Calculated properties

crystal	space group	system	functional	remark	result	experiment
manganous oxide	P4₂/mmc	-	r2SCAN	not the ground state	magnetic moment 1.78 μ_B/atom	-
nickel	-	-	rev-vdW-DF2	-	magnetic moment 0.64 μ_B/atom	saturation moment per atom 0.616 μB (near 0 K)
RbCuAlN2	P-4m2	-	PBEsol	-	volume per atom 16.5 Å³/atom	-
Ti₂PbSrO₆	I4̄2m	-	PBE	doubtful	hole effective mass (harmonic mean over directions) 1.749 mₑ	-
K2Li8TaNbO10	P1	-	PBEsol	-	volume per atom 10.8 Å³/atom	-
NbVO4	Cmmm	+1.5% uniaxial strain along [001]	revTPSS	-	magnetic moment 0.33 μ_B/atom	-
willemite-II trisilicon tetranitride	-	-	r2SCANh	-	calculated band gap 5.51 eV	Si3N4 (amorphous): band gap 5.0 eV (stoichiometric)
SnCsClI₂	Pmmm	-	PET-MAD-S 1.6 (machine-learned potential)	-	ΔHf -1.32 eV per atom	-
HgCd₂Te₃	I4̄m2	-	r2SCAN	without LO-TO splitting	ω_max(Γ) 147 cm^-1	-
Pt₂GeSi	P2₁/c	-	PBE	-	calculated band gap 0.00 eV	-
GeAsO₃	Fm3̄m	fixed PbAsO₃ cell	PBEsol	-	calculated band gap 0.64 eV	-
tetragonal IrV	-	+1.5% (001) biaxial strain	PBEsol	-	volume per atom 13.7 Å³/atom	unstrained IrV (P4/mmm): volume 13.79 Å³/atom (diffraction)
zinc monosulfide	P6₃/mmc	-	PBEsol	-	calculated density 5.069 g/cc; average nearest-neighbor distance ⟨dNN⟩ 2.518 Å; length of lattice vector a 3.561 Å; unit-cell parameter c 5.812 Å; closest interatomic contact involving zinc 2.518 Å	ZnS (phase not stated): density 4.09 g/cm³ (Irtran 2)
IrRu	Pm3̄m	-	LDA	-	electronic density of states near the Fermi level (within about 0.2 eV) 2.303 states/eV per atom; average Fermi velocity 2.741 10⁵ m/s; spin polarisation of the electronic states near the Fermi level 3.81 %; largest single-site spin moment (m_max) 0.151 μ_B	-
NaScSTe	R3m	R3m order with 33% unlike pairs	PET-OMAD-S (machine-learned potential)	-	volume per atom 23.5 Å³/atom	-
bismuth(III) bromide	P6₃22	-1.5% (0001) biaxial strain	LDA	-	hole effective mass (harmonic mean over directions) 3.306 mₑ; elastic strain energy 1.882 meV per atom; mean in-plane normal stress in the tension-positive convention -0.617 GPa	-